First-principles data

Formula & Space group & System & Functional & Average volume per atom [Å^3/atom] & lab value \\
\hline
monoclinic RuV3O9 & C2/c, #15 & - & PBE+U & 16.3 & - \\
tetragonal Ba2CaTi3O9 & P4/mmm, #123 & ε_biax = +1% in the (001) plane & SevenNet-0 (machine-learned potential) & 12.8 & - \\
trigonal ordered K0.5Na0.5Br & P-3m1, #164 & - & DFT-LDA & 28.5 & - \\
tetragonal HfSnSe4 & P-4m2, #115 & pressure: 2 GPa & DFT (PBEsol) & 23.6 & - \\
monoclinic Mg3Cd3S4Se2 & Cm, #8 & - & WC & 19.7 & - \\
zinc-blende ZnS & - & ε_biax = +2.4% in the (001) plane & PET-OMAD-S (machine-learned potential) & 19.6 & unstrained ZnS (F-43m): volume 19.09 Å³/atom (diffraction) \\
NiPt & R-3m & - & PET-OMat-S (machine-learned potential) & 13.5 & - \\
Ru & - & - & DFT (PBE) & 13.7 & volume 13.57 Å³/atom (diffraction) \\
rhombohedral ordered Sn0.4Ge0.2Si0.4 & R3m, #160 & ε_biax = -1% in the (0001) plane & DFT-LDA & 24.7 & - \\
VGe3 & Pm-3n & - & PET-OMat-S (machine-learned potential) & 16.4 & - \\
chalcopyrite MgSiN2 & I-42d, #122 & - & DFT-LDA & 10.4 & - \\
cubic CaSnO3 & - & - & DFT (PBE) & 13.4 & volume 12.28 Å³/atom (diffraction) \\
tetragonal AlBa2NbO6 & P4/mmm, #123 & - & DFT (PBEsol) & 12.7 & - \\
cubic LiCuTi4S8 & F-43m, #216 & uniaxially strained by -2% along [111] & DFT (PBE) & 18.1 & - \\
orthorhombic KInH2O2 & Amm2, #38 & - & SevenNet-l3i5 (machine-learned potential) & 14.9 & - \\
monoclinic ordered MoSi0.5Ge1.5 & Pm, #6 & pressure: 5 GPa & DFT (PBE) & 15.2 & - \\